VTaCN (P3m1) by PBE → electronic DOS in a window of about ±0.2 eV centered on the Fermi energy 0.660 states/eV per atom, mean Fermi velocity ⟨vF⟩ 2.872 10⁵ m/s
CaCl2-type CaBr2 (Pnnm), -0.5% [010] uniaxial strain by GLLB-SC → effective mass of electrons 0.36 mₑ
Ru3Ir (Pmm2) by PBEsol (remark: doubtful) → mean Fermi velocity ⟨vF⟩ 5.453 10⁵ m/s
ilmenite-type SnZnO3 (R-3) by SevenNet-l3i5 (machine-learned potential) → cell volume per atom 11.9 Å^3/atom
NiCu2Se3 (P-6m2) by r2SCAN → net magnetic moment μ 0.18 μB per atom
Nb5TaN6 (C2/m), (001) plane strained biaxially by +2% by PBEsol → cell volume per atom 10.8 Å^3/atom
ordered Zn2Ge0.5Si0.5O4 (I-4), +1% [110] uniaxial strain by PBE → c 6.587 angstrom, crystallographic density Dx 4.766 g/cm^3, nearest-neighbor distance averaged over all atoms 1.793 angstrom, shortest Ge–neighbor distance in the first coordination shell 1.778 angstrom, maximum first-shell bond length around germanium 1.779 angstrom, mean strain normal to the load axis -0.344 %
Sc3NiC4 (Immm) by PBE → electronic DOS in a window of about ±0.2 eV centered on the Fermi energy 0.291 states/eV per atom
CoMnY2O6 (P-6m2), (11-20) plane strained biaxially by -1% by PBEsol (remark: not the ground state; doubtful: the cells may differ in a second way, such as a distortion that only some of them made, so their differences needn't come from the stated change) → unit-cell parameter a 3.500 angstrom, crystallographic density Dx 5.354 g/cm^3, nearest-neighbor distance averaged over all atoms 1.931 angstrom, shortest O–neighbor distance in the first coordination shell 1.816 angstrom, maximum first-shell bond length around oxygen 2.605 angstrom, out-of-plane strain normal to (11-20) 2.186 %
Ga2Au (P4/mmm) by PBEsol → ΔEf -0.13 eV per atom
LaB2 (P6/mmm), (11-20) plane strained biaxially by -1.5% by PBE → minimum optical phonon frequency ω_min at the Γ point (imaginary modes negative) 290.2 cm⁻¹
Ta3Ir2Co6Al (Cm), at 6 GPa by PBE → computed VBM–CBM gap 0.00 eV
AgCu2Sb (R-3m), at 4.5 GPa by r2SCAN → unit-cell parameter a 4.477 angstrom, c 21.95 angstrom, crystallographic density Dx 9.324 g/cm^3, nearest-neighbor distance averaged over all atoms 2.621 angstrom, average distance from the Sb site to its 14 nearest neighbors 2.944 angstrom
FeCo3 (C2/m), (001) plane strained biaxially by +2.4% by SevenNet-0 (machine-learned potential) → energy relative to the unstrained structure 5.480 meV/atom, average in-plane stress (σxx + σyy)/2 (tensile > 0) 3.052 GPa
delta-WN, uniaxial strain ∥ [1-100]: +1%, transverse dimensions constant by PBEsol → minimum optical phonon frequency ω_min at the Γ point (imaginary modes negative) 466.6 cm⁻¹
Bi2STe2, free-standing 2D crystal by PBE0@PBE → computed direct band gap 2.308 eV
NbCu3Se3S (R3m) by PBE → harmonic mean of the directional hole effective masses 0.642 mₑ
Al2Ga3InP6 (R3) by GFN1-xTB (tight binding) → minimum optical phonon frequency ω_min at the Γ point (imaginary modes negative) 66.77 cm⁻¹
ordered In0.5Al0.5P0.75As0.25 (Pm) by PET-OMat-S (machine-learned potential) → cell volume per atom 24.2 Å^3/atom
CrScCa3O6 (R-3c) by r2SCAN → computed band gap on the k-point mesh, which may exceed the true gap (0 if below 0.1 eV) 2.82 eV
Al2GaIn3N6 (P3m1), (10-10) plane strained biaxially by +1% by r2SCAN → cell volume per atom 13.3 Å^3/atom
Nb2SnBa3O9 (P-3m1), +1.5% shear deformation between [11-20] and [1-100] by PET-MAD-S 1.6 (machine-learned potential) → energy relative to the unstrained structure 0.653 meV/atom, shear component of the stress tensor 0.902 GPa
α-quartz GeO2 (P3_221), (0001) plane strained biaxially by +1.2% by PBE → minimum optical phonon frequency ω_min at the Γ point (imaginary modes negative) 106.2 cm⁻¹, mean high-frequency relative permittivity 3.096, isotropically averaged refractive index n(λ → ∞) 1.759, birefringence Δn (ne − no) 0.023; vs experimental value: unstrained GeO2 (P42/mnm): electronic permittivity = 4.1 (in the basal plane); unstrained GeO2 (hexagonal, P3121): size of the birefringence = 0.04; unstrained GeO2 (quartz, P3121): refractive index = 1.735
ordered Hf0.5Zr0.25Ti0.25O2 (Cm), at a pressure of 2 GPa by r2SCAN → effective mass of electrons 1.14 mₑ
AgIn (Pm), +1.6% biaxial strain in the (001) plane, other dimensions held by r2SCAN → computed VBM–CBM gap 0.00 eV
TaTiO4 (Cmmm) by MACE-MPA-0 (machine-learned potential) → cell volume per atom 11.4 Å^3/atom
TiPbBa2O6 (Pmm2), -2.4% [100] uniaxial strain by r2SCAN → maximum first-shell bond length around lead 2.212 angstrom, mean strain normal to the load axis 0.691 %
As2Te3, free-standing 2D crystal, uniaxial Δa/a0 = +1.5%, with a the shortest lattice vector by WC → computed VBM–CBM gap 0.57 eV
Cr2Au (I4/mmm), on the lattice of Cr2Tl by PBEsol → nearest-neighbor distance averaged over all atoms 2.533 angstrom, average distance from the Au site to its 14 nearest neighbors 2.909 angstrom
MgHfSi2O7 (C2), -3% uniaxial strain along [010] by PBE → effective mass of electrons 0.57 mₑ
In2Ca3As4 (Pnnm), (010) plane strained biaxially by +3% by PBEsol (remark: doubtful) → energy relative to the unstrained structure 13.11 meV/atom
ordered HfGe0.5Sn0.5 (R3m) by WC → electronic DOS in a window of about ±0.2 eV centered on the Fermi energy 0.494 states/eV per atom, mean Fermi velocity ⟨vF⟩ 4.334 10⁵ m/s